Calculated properties

formula; space group; system; functional; volume [Å³/atom]; measured
trigonal MnNbAs2; P-3m1, #164; -; PET-OMat-S (machine-learned potential); 17.0; -
ZnTe; -; +3.6% (001) biaxial strain; Stillinger-Weber (force field); 29.3; unstrained ZnTe (F-43m): volume = 28.22 Å³/atom (diffraction)
trigonal NiAl2; P-3m1, #164; -; DFT-PBEsol; 13.6; -
wurtzite CuI; P63mc; -; DFT-r2SCAN; 27.3; volume = 28.51 Å³/atom (diffraction)
monoclinic Pb3Ti2SnO9; Cm, #8; uniaxially strained by -2% along [001]; BLYP; 15.4; -
tetragonal Pb4SnSe5; I4/mmm, #139; -; SevenNet-0 (machine-learned potential); 29.7; -
monoclinic Au3CuSn4; P2/m, #10; uniaxially strained by +1.5% along [001]; PET-OMat-S (machine-learned potential); 22.9; -
HfTiVN3; I4mm; -1.2% biaxial strain in the (001) plane; PET-OMat-S (machine-learned potential); 10.1; -
orthorhombic PAsO4; Pnma, #62; -2% (100) biaxial strain; DFT (LDA); 11.4; unstrained PAsO4 (Pnma): volume = 12.71 Å³/atom (diffraction)
tetragonal MnCo3; P4/mmm, #123; -1% (001) biaxial strain; MACE-MPA-0 (machine-learned potential); 11.4; -
Cr2SiO4; Fddd; -3% uniaxial strain along [001]; DFT-PBE; 11.4; unstrained Cr2SiO4 (Fddd): volume = 10.89 Å³/atom (diffraction)
monoclinic Zn4SbB3O10; Cm, #8; -; DFT-PBE; 11.9; -